DFT results

Compound	Space group	System	Method	Remark	Result	measured
Hf2TaC3	Pnma	gallium in an interstitial position (Ga_{i})	DFT (r2SCAN)	with one C atom pushed out of its site	ΔV_rel(Ga_i) 21.8 Å^3	-
MnFe4Ga	P-1	-	DFT (r2SCAN)	-	formation energy from the elements 0.0 eV/atom	-
La2Cu9In3	Pnnm	-	DFT (r2SCAN)	-	atomic volume 17 A^3/atom	-
DyNiGe2	Cmcm	-	DFT (r2SCAN)	-	atomic volume 17 A^3/atom	DyNiGe2 (Immm): volume = 18.22 Å³/atom (293 K, diffraction)
Tb2OsAl4Si2	I4/mmm	-	DFT (r2SCAN)	-	atomic volume 19 A^3/atom	-
NiIn31Te16S32	Cm	-	r2SCAN+rVV10	-	formation energy from the elements -0.6 eV/atom	-
MgScAlO4	P21/m	-	DFT (r2SCAN)	-	ρ_calc 3.52 g/cm^3; signed distance to the hull of all other phases (positive above) 31 meV/atom; cohesive energy 6.35 eV/atom	-
CdGaON(010)	Pca21	-	DFT (r2SCAN)	-	surface energy σ 1.0 J/m²	-
K3AuGe4	Pmmn	-	DFT (r2SCAN)	-	ρ_calc 4.14 g/cm^3; signed distance to the hull of all other phases (positive above) -53 meV/atom; cohesive energy 3.00 eV/atom	-
Pr3ErO6	Ia-3	-	DFT (r2SCAN)	-	atomic volume 17 A^3/atom	-
AgGaTeS	Cc	substitutional chromium impurity at the gallium site (Cr_{Ga})	the study of a defect (r2SCAN+rVV10, along one configuration coordinate)	-	FWHM of the defect emission band at 300 K 0.23 eV; Huang–Rhys parameter S of the defect center 7.7	-
CdI2-type silicon disulfide	-	-	optB86b-vdW	-	net magnetic moment μ 0.0 μB per atom	-
Na2Au5Sn3	P-4m2	(001) surface, slab: large	DFT (r2SCAN)	-	meta-GGA (r2SCAN) adsorption energy for *O 0.44 eV	-
Sc2OsPt	Fm-3m	-	DFT (r2SCAN)	-	atomic volume 17 A^3/atom	-
Bi2(SeO3)2(SeO4)	C2/c	(310) surface	r2SCAN+rVV10	about 0.6 eV more on a face of like energy	semilocal electron affinity χ = E_vac − E_C 2.69 eV; ionization potential (semilocal DFT) 6.71 eV	-
UZrC2	R-3m	carbon self-interstitial (C_{i})	DFT (r2SCAN)	-	binding energy E_b of one inserted C atom -1.60 eV; ΔV_rel(C_i) 8.5 Å^3; net cell magnetic moment change ΔM for one added C atom 1.79 μB	-
SrCuTeF	P4/nmm	-	hybrid DFT (HSE06)	-	computed lowest direct bandgap 2.54 eV; computed band-gap energy (incl. SOC) 2.33 eV	-
Zr3Hg	Pm-3n	(211) surface	BEEF-vdW, on RPBE's structures	-	H adsorption energy (BEEF-vdW) -1.00 eV	-
LaNi2P2(102)	I4/mmm	NSP calculation	DFT-PBEsol	-	workfunction 3.9 eV	-
MgGa2SnN4	Pmn21	-	r2SCAN+rVV10	-	shear modulus μ 84 GPa; modulus of elasticity in tension 216 GPa	-
Cd2Si2AsP3	P-4	-	r2SCAN+rVV10	-	formation energy from the elements -0.3 eV/atom	-
NaTiBO4	I-4	-	hybrid DFT (HSE06)	-	computed bandgap energy 5.9 eV	-
Ta2GaC MAX phase	-	nitrogen in an interstitial position (N_{i})	DFT (r2SCAN)	-	binding energy E_b of one inserted N atom 0.61 eV; ΔV_rel(N_i) 5.0 Å^3; net cell magnetic moment change ΔM for one added N atom 0.00 μB	-
CuBe2AlTe4	I-42m	-	an optimally tuned hybrid (PBE-based)	-	tuned percentage of short-range HF exchange 34.5 %; ⟨r²⟩ − ⟨r⟩² of the Wannier function used for tuning 2.97 Å²	-